Calculated properties

Crystal, Space group, Theory, Result, measured
Ge5SnN8, "I-4, tetragonal", PET-OMat-S (machine-learned potential), Voigt–Reuss–Hill shear modulus 81.69 GPa; E_Hill 210.1 GPa; elastic constant C11 230.7 GPa; elastic constant C12 131.5 GPa; elastic constant C13 131.5 GPa; elastic constant C33 223.6 GPa, -
K2TaNbO6, "P4/mmm, tetragonal", DFT-PBEsol, Voigt–Reuss–Hill shear modulus 124.6 GPa; E_Hill 308.8 GPa; relative total energy (Amm2 phase taken as zero) 0.69 meV per atom; Voigt-Reuss-Hill Poisson ratio ν_VRH 0.239; longitudinal acoustic velocity (polycrystalline average) 7.872 km s⁻¹, -
Sc3InN4, "Pmmm, orthorhombic", DFT-PBEsol, Voigt–Reuss–Hill shear modulus 137.2 GPa; E_Hill 336.2 GPa; Voigt-Reuss-Hill Poisson ratio ν_VRH 0.225; longitudinal acoustic velocity (polycrystalline average) 8.378 km s⁻¹; S-wave velocity of the polycrystalline material 4.989 km s⁻¹, -
Sc3GaN4, "Cmmm, orthorhombic", MACE-MPA-0+D3(BJ) (machine-learned potential), Voigt–Reuss–Hill shear modulus 137.2 GPa; E_Hill 340.5 GPa; Voigt-Reuss-Hill Poisson ratio ν_VRH 0.241; longitudinal acoustic velocity (polycrystalline average) 8.949 km s⁻¹; S-wave velocity of the polycrystalline material 5.227 km s⁻¹; ΘD (elastic) 781.4 K, -
Ti2Ta2Co5Ni, "P4mm, tetragonal", PET-OMat-S (machine-learned potential), Voigt–Reuss–Hill shear modulus 64.66 GPa; E_Hill 173.1 GPa; elastic constant C11 230.9 GPa; elastic constant C12 171.9 GPa; elastic constant C13 132.9 GPa; elastic constant C33 273.0 GPa, -
wurtzite indium(III) nitride, "P6_3mc, hexagonal", MACE-MPA-0+D3(BJ) (machine-learned potential), Voigt–Reuss–Hill shear modulus 51.34 GPa; E_Hill 134.9 GPa; elastic constant C11 196.4 GPa; elastic constant C12 97.34 GPa; elastic constant C13 76.49 GPa; elastic constant C33 191.9 GPa, "C12 = 104 GPa (298 K); InN (P63mc): C11 = 225 GPa (film, grazing-incidence inelastic x-ray scattering), C13 = 108 GPa (film, grazing-incidence inelastic x-ray scattering), C33 = 265 GPa (film, grazing-incidence inelastic x-ray scattering)"
In2SeS, "P-6m2, hexagonal", MACE-MPA-0+D3(BJ) (machine-learned potential), Voigt–Reuss–Hill shear modulus 19.95 GPa; E_Hill 49.85 GPa; elastic constant C11 76.76 GPa; elastic constant C12 28.60 GPa; elastic constant C13 11.46 GPa; elastic constant C33 52.52 GPa, -
K2Ca2AsSb, "P4mm, tetragonal", DFT-PBE, Voigt–Reuss–Hill shear modulus 10.14 GPa; E_Hill 26.02 GPa; elastic constant C11 41.07 GPa; elastic constant C12 3.81 GPa; elastic constant C13 14.36 GPa, -
TiWGe2, Pmm2, PET-OMat-S (machine-learned potential), Voigt–Reuss–Hill shear modulus 59.66 GPa; E_Hill 158.6 GPa; Voigt-Reuss-Hill Poisson ratio ν_VRH 0.329; longitudinal acoustic velocity (polycrystalline average) 4.881 km s⁻¹; S-wave velocity of the polycrystalline material 2.462 km s⁻¹; ΘD (elastic) 326.8 K, -
TiNbSi2, "Pmmm, orthorhombic", PET-MAD-S 1.6 (machine-learned potential), Voigt–Reuss–Hill shear modulus 57.39 GPa; E_Hill 151.4 GPa; Voigt-Reuss-Hill Poisson ratio ν_VRH 0.319; longitudinal acoustic velocity (polycrystalline average) 6.325 km s⁻¹; S-wave velocity of the polycrystalline material 3.258 km s⁻¹; ΘD (elastic) 439.2 K, -
Na2VOsO6, "R-3, rhombohedral", CHGNet 0.3.0 (machine-learned potential), Voigt–Reuss–Hill shear modulus 32.70 GPa; E_Hill 90.10 GPa; elastic constant C11 200.1 GPa; elastic constant C12 89.30 GPa; elastic constant C13 82.83 GPa; elastic constant C33 195.3 GPa, -
Ga3Al3N4P2, "Cm, monoclinic", PET-MAD-S 1.6 (machine-learned potential), Voigt–Reuss–Hill shear modulus 76.66 GPa; E_Hill 196.0 GPa, -
Cd3Bi2S2Cl8, "C2/m, monoclinic", PET-OMAD-S+D3(BJ) (machine-learned potential), Voigt–Reuss–Hill shear modulus 12.92 GPa; E_Hill 34.60 GPa; Voigt-Reuss-Hill Poisson ratio ν_VRH 0.338; longitudinal acoustic velocity (polycrystalline average) 3.263 km s⁻¹; S-wave velocity of the polycrystalline material 1.612 km s⁻¹; ΘD (elastic) 185.4 K, -
GeSiO4, I-4, SevenNet-0 (machine-learned potential), Voigt–Reuss–Hill shear modulus 23.77 GPa; E_Hill 53.87 GPa; elastic constant C11 65.68 GPa; elastic constant C12 -19.44 GPa; elastic constant C13 19.19 GPa; elastic constant C33 65.58 GPa, -
Ga3Al3NP5, Pmm2, PET-OMAD-S (machine-learned potential), Voigt–Reuss–Hill shear modulus 48.61 GPa; E_Hill 123.7 GPa, -
magnesium telluride, "Fm-3m, cubic", PET-OMAD-S (machine-learned potential), Voigt–Reuss–Hill shear modulus 30.86 GPa; E_Hill 77.43 GPa; elastic constant C11 104.2 GPa; elastic constant C12 26.79 GPa; elastic constant C44 26.51 GPa; Voigt-Reuss-Hill Poisson ratio ν_VRH 0.255, -